DFT results

[r2SCAN+D3(BJ)] CO2-III (Cmce), +2.4% uniaxial strain along [100]: theoretical smallest direct gap = 7.709 eV
[HSE06] Cu2CdSiTe4 (#40), +2.25% [100]/[010] shear strain: theoretical smallest direct gap = 1.237 eV, hole conductivity effective mass (directional harmonic mean) = 0.259 m0, E_strained − E_unstrained = 0.688 meV atom⁻¹, shear stress σs = 0.345 GPa
[evGW0@r2SCAN] ScGaN2 (#166): theoretical smallest direct gap = 4.277 eV
[PBE0@PBE] rosiaite-type PbSb2O6: theoretical smallest direct gap = 4.242 eV
[HSE06] Al2Si2O7 (#11): theoretical smallest direct gap = 6.409 eV
[r2SCANh] Zn3Hg2S4Se (I-4m2): theoretical smallest direct gap = 1.240 eV
[HSE06] NaLiRaSnSe4 (I-4), -2.4% biaxial strain in the (001) plane, other dimensions held: theoretical smallest direct gap = 3.025 eV, median of the optical transition energies = 6.553 eV, E_strained − E_unstrained = 9.555 meV atom⁻¹, direction-averaged in-plane stress σip (positive for tension) = -2.270 GPa
[SCAN] CsAlAsH (#156): theoretical smallest direct gap = 2.352 eV
[rSCAN] K2CAs2 (#139): theoretical smallest direct gap = 1.772 eV
[B1WC] Sb4Se3 (#166), +1.5% (0001) biaxial strain (remark: doubtful: the k-points may have missed a band edge, or a crossing of bands): theoretical smallest direct gap = 0.411 eV
[DSH] C2ZnN2S2 (#12), under 0.5 GPa pressure: theoretical smallest direct gap = 4.549 eV
[HSE06] Cs2TeCl2Br4 (#139): theoretical smallest direct gap = 3.183 eV
[GW (G0W0@r2SCAN)] Ba3In2As2P2 (#8), +1.5% biaxial (001) strain at constant perpendicular cell length: theoretical smallest direct gap = 1.034 eV
[PBE0-1/3] PbSnO3 (#148): theoretical smallest direct gap = 5.674 eV [experiment: PbSnO3 (Fd-3m): band gap = 2.8 eV (powder, UV-vis diffuse reflectance)]
[r2SCAN] SrMg2Te3 (P-3m1): theoretical smallest direct gap = 2.211 eV
[GLLB-SC] TeAsI (P21/m), -1.2% biaxial strain in the (100) plane: theoretical smallest direct gap = 1.461 eV